Calculated properties

RuCuGa6 (P-6m2, #187) by GGA-PBE => calculated VBM–CBM gap 0.0 eV
Sc4HfGeSi2O14 (Cm), on the lattice of In4HfGeSi2O14 by rSCAN (remark: doubtful) => direction-averaged hole mass mh (harmonic mean) 4.559 m_0
AlB2-type HfB2 (P6/mmm), +1.6% uniaxial strain along [0001] by r²SCAN => minimum optical phonon frequency ω_min at the Γ point (imaginary modes negative) 436.5 cm-1
wurtzite aluminium arsenide (P6_3mc, #186), under biaxial strain of +1.2% in the (10-10) plane by PET-OMat-S (machine-learned potential) => cell volume per atom 24 Å^3/atom [experimental value: unstrained AlAs (F-43m): volume = 22.67 Å³/atom (diffraction)]
WSiC2 (P6_3mc, #186) by AM05 => DOS within ~0.2 eV of EF 0.355 states/eV per atom
LaPtSi (I4_1md, #109) by GGA-PBE => DOS within ~0.2 eV of EF 0.652 states/eV per atom
HfZrTi2O8 (I-4m2, #119) by MACE-MPA-0 (machine-learned potential) => cell volume per atom 13 Å^3/atom
Ca2AsF (R-3m, #166), using the Ca2PF cell parameters by GGA-PBE => mean distance to the closest neighbouring atom 2.776 Å, mean bond length between the As site and its 6 nearest neighbours 2.811 Å
spinel Y2CdS4 (Fd-3m, #227), +1% (001) biaxial strain, out-of-plane dimension fixed by HSE06@PBE => calculated minimum direct band gap 2.136 eV
ordered W0.5Mo0.5Se2 (P2_1/m, #11), under uniaxial strain of -2.4% in the [100] direction by SevenNet-l3i5+D3(BJ) (machine-learned potential) => cell volume per atom 21 Å^3/atom
Ag (metallic silver) by GGA-PBE => C44 46.19 GPa [experimental value: C44 = 46.1 GPa (fcc, 298 K)]
Rb2SiF6 (Fm-3m), +1% uniaxial strain along [111] by GGA-PBEsol => cell length a 8.418 Å, crystallographic density Dx 3.486 g/cm³, mean distance to the closest neighbouring atom 1.990 Å, shortest Rb–neighbor distance in the first coordination shell 2.991 Å, distance from Rb to its farthest first-shell neighbor 3.019 Å, average lateral strain -0.306 % [experimental value: unstrained Rb2SiF6 (Fm-3m): density = 3.3383 g/cm³ (293 K); unstrained Rb2SiF6 (K2PtCl6 type, Fm-3m): a = 8.45 Å]
Na2CuCrF6 (Pnnm, #58) by PBE+U => magnetic moment 0.3 μB/atom
Ti3VSi8 (C222), +2% biaxial strain in the (001) plane by DFT-LDA => calculated VBM–CBM gap 0.0 eV
ordered W0.5Mo0.5O3 (P4/nmm, #129), under biaxial strain of -0.5% in the (110) plane by GGA-PBEsol (remark: without LO-TO splitting) => highest Γ-point phonon frequency 1053 cm-1
diamond (carbon) by GW (G₀W₀@PBE) => calculated minimum direct band gap 7.335 eV [experimental value: smallest direct gap = 7.3 eV (diamond, Γ25'v to Γ15c)]
CdGeP2 (cadmium germanium diphosphide) (R3m, #160), under biaxial strain of +1.5% in the (0001) plane by GGA-PBEsol => cell length a 4.071 Å, c 19.44 Å, crystallographic density Dx 4.410 g/cm³, mean distance to the closest neighbouring atom 2.375 Å, shortest Ge–neighbor distance in the first coordination shell 2.260 Å, distance from Ge to its farthest first-shell neighbor 2.508 Å [experimental value: unstrained CdGeP2 (chalcopyrite, I-42d): density = 4.48 g/cm³]
In2GaAs2Sb (Cm, #8) by rSCAN (remark: doubtful: it includes the strain energy of another functional's geometry) => ΔHf -0.3 eV atom⁻¹
TaNO (C2/m, #12), under biaxial strain of +1% in the (001) plane by GGA-PBEsol => cell volume per atom 14 Å^3/atom [experimental value: unstrained TaNO (C2/m): volume = 13.51 Å³/atom (diffraction)]
BaSrTi2O6 (BST 50/50) (P4/mmm, #123), under uniaxial strain of -2.4% in the [110] direction by LAK => elastic strain energy 7.598 meV per atom, uniaxial tensile stress (negative in compression) -7.494 GPa
RuPtO4 (Cmmm, #65) by GGA-PBEsol => cell length a 6.362 Å, lattice constant b 6.365 Å, c 3.136 Å, crystallographic density Dx 9.419 g/cm³, mean distance to the closest neighbouring atom 1.954 Å, shortest Pt–neighbor distance in the first coordination shell 1.985 Å
WMo2N3 (P6_3/mmc, #194), pressurized to 7.5 GPa by r²SCAN => change in cell volume -1.893 %
rhombohedral dibismuth triselenide (R-3m, #166), under biaxial strain of -2% in the (0001) plane by PBE+D3(BJ) => strain component in the direction normal to (0001) 2.174 %
Sr2TiSnO6 (P4/mmm, #123), P4/mmm ordering, 33% unlike pairs by rigid-ion Morse (force field) => E − E(Fm-3m ordering) 8.387 meV per atom